DFT results

HSE06 predicts that PtSe2F (P-1) has a calculated energy band gap of an isolated layer of 1.40 eV. r2SCAN gives SrBi2O6 (P-31m) a V/N of 16.0 A^3/atom. Experiment gives it a volume of 15.77 Å³/atom (diffraction). HSE06 gives migration of the N interstitial in diamond-cubic Ge (singly positive) (remark: The final single points moved r2SCAN's barrier by -0.13 eV, so it depends on the k-points, or on which electronic state a run finds) a 3D migration barrier of 0.90 eV. r2SCAN+rVV10 with HSE06 band edges predicts that Si_Se in SnSiSe3 (P21/c) (reduced coordinates (0.51, 0.72, 0.81), position 4e) (remark: further charges may be stable) has a (+/0) level relative to the valence band maximum of 0.27 eV, a (+/0) level's depth below the conduction band minimum of 1.94 eV, a (0/-) level relative to the valence band maximum of 0.88 eV, a (0/-) level's depth below the conduction band minimum of 1.33 eV, a (-/2-) level relative to the valence band maximum of 1.01 eV and a (-/2-) level's depth below the conduction band minimum of 1.20 eV. r2SCAN gives a dilute P solute in tetragonal W5Si3 (remark: it replaces Si; with a chemical potential of -0.47 eV for the replaced atom) an impurity solution energy relative to its pure element of 0.00 eV. HSE06 predicts that the (001) surface of BaYAuTeSe2 (Cmcm) (ending in half a plane of BaAuTe over Se, from the bulk band edges) has an ionisation energy of 5.13 eV. r2SCAN+rVV10 with HSE06 band edges gives Nb_Sn in chalcopyrite MgSnSb2 (at the chemical potential limit most favorable to the defect) a formation energy (EF = Eg/2) of 2.41 eV. r2SCAN+rVV10 gives the (001) surface of C11H16NO5P (P21) (ending in H over H and 2 C) a Δz of surface H (positive away from the slab center) of 0.11 Å. HSE06 predicts that O_i in theta-Al2O3 (remark: further charges may be stable) has a (0/2-) level relative to the valence band maximum of 3.29 eV and a (0/2-) level's depth below the conduction band minimum of 3.30 eV. r2SCAN+rVV10 with HSE06 band edges gives V_F in SnB2O3F2 (P31m) (remark: further charges may be stable) a zero-phonon line (ZPL) for hole capture at q = -1 of 3.85 eV, a structural relaxation energy after a defect of charge -1 captures a hole of 1.55 eV, a mean phonon energy ħω for hole capture at q = -1 of 60 meV, a ΔEb (classical, nonradiative hole capture, q = -1) of 0.85 eV, a luminescence peak if a centre of charge -1 captures a hole radiatively of 2.30 eV and an emission bandwidth at 300 K for hole capture by a center of charge -1 of 0.79 eV. r2SCAN gives delafossite YCuO2 (11-20) (R-3m) (YCuO2-terminated, with YCuO2 beneath, from the bulk band edges) an ionisation energy of 4.15 eV. r2SCAN+rVV10 with HSE06 band edges predicts that Te_Se in KAgHfTe2Se (P21/m) (at the chemical potential limit most favorable to the defect) has a formation energy (EF = Eg/2) of 0.19 eV.